First-principles data

Q: What does optB88-vdW give for HfZrC2 (space group R-3m) (strained +1.5% in shear between [1-100] and [0001])?
A: The density of states within about 0.2 eV of the Fermi level is 0.144 states/eV per atom, the energy relative to the unstrained cell is 1.656 meV/atom and the shear stress is 2.756 GPa.

Q: What does PBE+D3(BJ) give for SrPbPI (space group Pmm2) (cell parameters taken from SrPbAsI)?
A: The mean distance to the nearest neighbour is 2.911 Å and the mean distance from the P site to its 4 nearest neighbours is 2.849 Å.

Q: What does DFT-PBE give for a sheet of BN (+0.75% biaxial strain in its plane)?
A: The ionization potential is 5.85 eV.

Q: What does PET-OMAD-S (machine-learned potential) give for SnPbGe2 (space group R3m)?
A: The shear modulus (Hill average) is 17.73 GPa, the Young's modulus (Hill average) is 46.92 GPa, the elastic constant C11 is 71.74 GPa, the elastic constant C12 is 33.42 GPa, the elastic constant C13 is 27.60 GPa and the elastic constant C33 is 77.53 GPa.

Task: estimate the MACE-MPA-0 (machine-learned potential) result for GeSn2N4 (space group P21/m).
Answer: elastic Debye temperature 335.9 K

Q: What does DFT-PBE give for ScBiAl2O6 (space group R3)?
A: The lattice constant a is 5.273 Å, the lattice constant c is 13.37 Å, the density is 6.251 g/cm³, the mean distance to the nearest neighbour is 1.972 Å, the shortest distance from O to its first shell of neighbours is 1.886 Å and the longest distance from O to its first shell of neighbours is 2.346 Å.

Task: estimate the DFT-PBE result for Pd6GeSi2 (space group P-6).
Answer: volume 14.8 Å³ per atom

Q: What does vdW-DF-C09 give for a free-standing 2D crystal of MoSSe (remark: doubtful)?
A: The ionization potential is 5.64 eV.

Task: estimate the DFT (r2SCAN) result for GaFeO3 (space group Pm-3m).
Answer: net moment 0.61 μB per atom
In experiments on GaFeO3 (orthorhombic Pc2_1n, Pna21), the saturation moment per atom is 0.09 μB (ceramic, 5 K, vibrating sample magnetometry).

Q: What does DFT-PBEsol give for Sr2AlNbO6 (space group P4/mmm) (+1.5% strain applied along the [100] axis)?
A: The volume is 12.0 Å³ per atom.

Q: What does DFT-PBEsol give for ScTi2V (space group Pmm2)?
A: The density of states within about 0.2 eV of the Fermi level is 1.290 states/eV per atom and the mean Fermi velocity is 1.944 10⁵ m/s.

Q: What does PBE+U give for RbNi2F5 (space group Imma)?
A: The net moment is 0.50 μB per atom.

Task: estimate the r2SCAN+rVV10 result for MnS (space group I-4m2) (+2% biaxial strain in the (001) plane).
Answer: largest spin moment on one atom 4.264 μB
Experimentally, unstrained MnS (α, Fm-3m) has an ordered moment of 5 μB (for Mn, low temperature, neutron diffraction).

Task: estimate the DFT-PBE result for K2BiNbO6 (space group Fm-3m).
Answer: shear modulus (Hill average) 86.35 GPa, Young's modulus (Hill average) 199.4 GPa, elastic constant C11 259.7 GPa, elastic constant C12 14.39 GPa and elastic constant C44 68.06 GPa

Task: estimate the PBE0@PBE result for Ga2B3N3As2 (space group Cm).
Answer: calculated smallest direct gap 2.408 eV

Q: What does PBE+U give for EuMn6Sn4Ge2 (space group P6/mmm)?
A: The largest spin moment on one atom is 6.740 μB.

Q: What does vdW-DF-C09 give for a sheet of Zr3SnS8?
A: The calculated band gap is 0.00 eV.

Q: What does RPBE give for rhombohedral BiAlO3 (space group R3c) ((0001) plane strained biaxially by -3%, remaining dimensions unchanged)?
A: The hole mass (harmonic mean over directions) is 1.579 m_e.

Q: What does PET-MAD-S 1.6+D3(BJ) (machine-learned potential) give for TiS3 (space group P2_1/m) (-1.5% (001) biaxial strain)?
A: The energy relative to the unstrained cell is 3.900 meV/atom and the mean in-plane stress, positive in tension is -2.332 GPa.

Task: estimate the PET-OMAD-S+D3(BJ) (machine-learned potential) result for Ga2AlAs3 (space group P3m1) (+2.4% (0001) biaxial strain).
Answer: energy relative to the unstrained cell 11.79 meV/atom and mean in-plane stress, positive in tension 3.420 GPa

Q: What does PET-OMat-S (machine-learned potential) give for CoNiTi2O6 (space group R3)?
A: The volume is 10.5 Å³ per atom.

Task: estimate the DFT-PBE result for Fe2Pt3Ni3 (space group Pmm2) (+0.8% (001) biaxial strain).
Answer: density of states within about 0.2 eV of the Fermi level 0.829 states/eV per atom, spin polarisation near the Fermi level -55.74 %, largest spin moment on one atom 3.051 μB, energy relative to the unstrained cell 1.511 meV/atom and mean in-plane stress, positive in tension 2.102 GPa

Q: What does HSE06@PBE give for SnGe2Si3N8 (space group C2/m) (+3.6% strain applied along the [100] axis)?
A: The calculated band gap is 2.16 eV.

Q: What does r2SCAN+rVV10 give for Ce3InO (space group Pm-3m)?
A: The density of states within about 0.2 eV of the Fermi level is 1.393 states/eV per atom, the spin polarisation near the Fermi level is 54.47 % and the largest spin moment on one atom is 0.965 μB.